- CoAu2AgIn in P3m1: DFT-r2SCAN density of states within about 0.2 eV of the Fermi energy 0.372 states/eV per atom, spin polarization near the Fermi level -22.11 %, largest on-site spin moment 1.988 Bohr magnetons
- intermetallic Ba2PdZn3Ga4 in P-4m2: optB88-vdW density of states within about 0.4 eV of the Fermi energy 0.503 states/eV per atom
- barium gold copper arsenide Ba2AuCu3As4 in C222: DFT-HSE06 density of states within about 0.4 eV of the Fermi energy 0.286 states/eV per atom
- sillimanite (Al2SiO5), Pt_Al (6-fold site), sublattice concentration 1/8: DFT-r2SCAN calculated largest E_g near the Fermi energy 1.440 eV, calculated E_gap (HOMO-LUMO) 1.440 eV; vs measured: undoped Al2SiO5 (Pnma): band gap 9.1 eV (single crystal, XPS valence edge plus core-level electron energy loss onset)
- TiV2Ir in P42/mmc, neutral Ti vacancy, 32-atom cell: HSE12s density of states within about 0.4 eV of the Fermi energy 0.601 states/eV per atom
- NaLi2AcP2 in P-3m1: DFT-r2SCAN calculated largest E_g near the Fermi energy 1.236 eV, calculated E_gap (HOMO-LUMO) 1.236 eV
- lithium strontium arsenide Li4SrAs2 in R-3m, (11-20) facet, 8.7 Å thick: mBEEF ionization potential 4.0 eV
- La4GePTe2 in P2/m, Br_P, sublattice concentration 1/4: DFT-PBEsol substitutional energy -0.2 eV
- Ag4Al5 in P-1, (001) surface, 13.5 Å film: HSEsol (remark: doubtful: it includes the strain energy of another functional's geometry) surface energy per unit area 0.9 J m⁻²
- intermetallic Ca3Pt7Zn2 in C2/m, Al_Zn, sublattice concentration 1/6: DFT-PBEsol substitutional energy -1.0 eV
- zirconium tantalum aluminum carbide Zr3Ta3Al2C4 in P3m1, Zn_Al (next to 6 Al, 3 Ta and 3 Zr), sublattice concentration 1/6: DFT-PBEsol substitutional energy 0.7 eV
- Rb2AuCuTe2 in C2/m, (100) surface, 8.0 Å film: HISS+SOC calculated minimum direct band gap 2.292 eV
- Al2ZnO4 spinel in Fd-3m, Pd_Al, sublattice concentration 1/8: DFT-HSE06 lattice constant a 8.152 Å, doped-site bond distance d_avg, averaged over the 6 nearest neighbours 2.074 Å, per-atom volume change ΔV/V_0 2.657 %
- strontium palladium silver silicide SrPdAgSi2 in I-4m2, (100) facet, 4.3 Å thick: r2SCAN+rVV10 density of states within about 0.2 eV of the Fermi energy 0.426 states/eV per atom
- Ca4Ga2N in I41/amd: DFT-PBEsol formation energy -0.6 eV/atom
- Ir5Sc2B2Si in P4/mbm, neutral Sc_Ir (4-fold site), supercell size: 40 atoms, reference: pure elements: DFT-r2SCAN E_form 1.7 eV
- intermetallic La3ScZn4 in P4/mmm: DFT-PBEsol density of states within about 0.2 eV of the Fermi energy 0.992 states/eV per atom, shear modulus (VRH average) 22.87 GPa, Young's modulus E in the Hill approximation 60.53 GPa, single-crystal elastic constant C11 69.79 GPa, single-crystal elastic constant C12 42.67 GPa, single-crystal elastic constant C13 55.28 GPa
- intermetallic AgCu7 in P4/mmm: DFT-PBEsol (remark: without LO-TO splitting) highest Γ-point phonon frequency 253 cm^-1
- indium gallium telluride InGaTe2, 2D slab: DFT-r2SCAN (remark: doubtful) ionization potential 5.6 eV
- calcium palladium germanide Ca2Pd6Ge3 in P-62m, (10-10) facet, 6.3 Å thick: DFT-PBEsol surface energy per unit area 1.1 J m⁻²
- Mg3Y3CuZnGa in P3, neutral Y interstitial, 27-atom cell: r2SCAN+D3(BJ)-ATM density of states within about 0.4 eV of the Fermi energy 0.593 states/eV per atom
- Pb4Sr2I5Br7 in Pm: rVV10 D_calc 5.212 g/cm³, average nearest-neighbour interatomic distance 3.135 Å, lattice constant a 7.931 Å, b lattice parameter 4.580 Å, c 19.45 Å, lattice parameter β (conventional cell) 97.72 degrees
- Zn3CdS3Te in Cm: DFT-PBEsol calculated band gap E_g 0.2 eV
- AlInCu2S2Se2 in C2: vdW-DF3-opt2 (remark: doubtful: it includes the strain energy of another functional's geometry) formation energy -0.6 eV/atom